First-principles data

Calculations on Sr2Zn2In2Al3Ga in C2, #5 with r2SCAN+rVV10 yield an average volume per atom of 22 Å³ per atom.
Calculations on Fe3PtCo2 in Cmmm with DFT-PBEsol yield an average volume per atom of 12 Å³ per atom.
With PET-OMat-S (machine-learned potential), we obtain for ScGe2SbSe2S3 in Cm, #8 an average volume per atom of 25 Å³ per atom.
With optB88-vdW, we obtain for L12 TaRh3 in Pm-3m an average volume per atom of 15 Å³ per atom. In the lab, it shows a volume of 14.38 Å³/atom (diffraction).